{"compound": "Co2B", "space_group": "I4/mcm", "method": "r2SCAN", "average DOS within approximately ±0.4 eV of the Fermi level [states/eV per atom]": 0.645, "spin polarization near E_F [%]": -60.44, "maximum site-projected spin moment [μ_B]": 1.443, "expt.": "ordered moment = 0.8 μB (tetragonal CuAl2-type, for Co)"}
{"compound": "orthorhombic Sb4 Sc3 Y1", "space_group": "#65", "method": "LDA", "average DOS within approximately ±0.4 eV of the Fermi level [states/eV per atom]": 0.205}
{"compound": "tetragonal Ca1 Pd3 Sb4 Sr2", "space_group": "#115", "system": "neutral strontium vacancy defect, supercell of 30 atoms", "method": "HSE06", "average DOS within approximately ±0.4 eV of the Fermi level [states/eV per atom]": 0.349}
{"compound": "rhombohedral Bi1 C2 Sc4", "space_group": "#166", "system": "tungsten-on-scandium substitution (site 2 of 2), doped with 6.25% tungsten", "method": "TM", "average DOS within approximately ±0.4 eV of the Fermi level [states/eV per atom]": 0.616}
{"compound": "Ca2IrGaO6", "space_group": "C2/m", "system": "Si substituting for Ga, 1 in 4", "method": "PBEsol", "average DOS within approximately ±0.4 eV of the Fermi level [states/eV per atom]": 0.484, "spin polarization near E_F [%]": -23.88, "total spin moment per cell [μ_B]": 5.317, "maximum site-projected spin moment [μ_B]": 0.592}
{"compound": "orthorhombic Ba1 Ge1 Ni1", "space_group": "#62", "system": "antimony-on-germanium substitution, substitution level 1/8", "method": "r2SCAN", "average DOS within approximately ±0.4 eV of the Fermi level [states/eV per atom]": 0.551}
{"compound": "orthorhombic Ge1 Ir4 Pb3", "space_group": "#25", "method": "LDA", "average DOS within approximately ±0.4 eV of the Fermi level [states/eV per atom]": 0.438}
{"compound": "tetragonal Ca1 Nb2 Ru3", "space_group": "#123", "system": "molybdenum-on-niobium substitution, substitution level 1/8", "method": "OFR2", "average DOS within approximately ±0.4 eV of the Fermi level [states/eV per atom]": 0.843}
{"compound": "trigonal Co3 La7 Y1", "space_group": "#143", "system": "neutral cobalt vacancy defect, supercell of 33 atoms", "method": "PBEsol", "average DOS within approximately ±0.4 eV of the Fermi level [states/eV per atom]": 1.251}
{"compound": "trigonal Ba3 Fe1 Nb1 O9 Ta1", "space_group": "#156", "method": "PBEsol", "average DOS within approximately ±0.4 eV of the Fermi level [states/eV per atom]": 0.187, "spin polarization near E_F [%]": -99.65, "G_H [GPa]": 79.90, "E_Hill [GPa]": 204.7, "highest zone-center phonon frequency of the computed cell [cm⁻¹]": 764.4, "maximum site-projected spin moment [μ_B]": 3.575}
{"compound": "tetragonal Au2 Cu2 Sn1", "space_group": "#107", "system": "neutral tin-on-gold antisite defect (10-fold site), supercell of 25 atoms", "method": "PBEsol", "average DOS within approximately ±0.4 eV of the Fermi level [states/eV per atom]": 0.291}
{"compound": "tetragonal Ge3 Ru1 Sr1", "space_group": "#107", "method": "r2SCAN", "average DOS within approximately ±0.4 eV of the Fermi level [states/eV per atom]": 0.520}
{"compound": "rhombohedral C2 Hf1 W2", "space_group": "#166", "system": "silicon-on-carbon substitution, substitution level 1/14", "method": "PBEsol", "average DOS within approximately ±0.4 eV of the Fermi level [states/eV per atom]": 0.422}
{"compound": "hexagonal Co4 Cu9 Ru1", "space_group": "#187", "method": "LDA", "average DOS within approximately ±0.4 eV of the Fermi level [states/eV per atom]": 0.899, "spin polarization near E_F [%]": -45.70, "maximum site-projected spin moment [μ_B]": 1.415}
{"compound": "rhombohedral Br12 C1 Sc7", "space_group": "#146", "system": "selenium-on-bromine substitution (site 3 of 4), substitution level 1/24", "method": "HSE06", "average DOS within approximately ±0.4 eV of the Fermi level [states/eV per atom]": 0.222}
{"compound": "trigonal Al2 O9 Sr3 Ta1", "space_group": "#164", "system": "germanium-on-aluminum substitution, substitution level 1/6", "method": "HSE06", "average DOS within approximately ±0.4 eV of the Fermi level [states/eV per atom]": 0.258}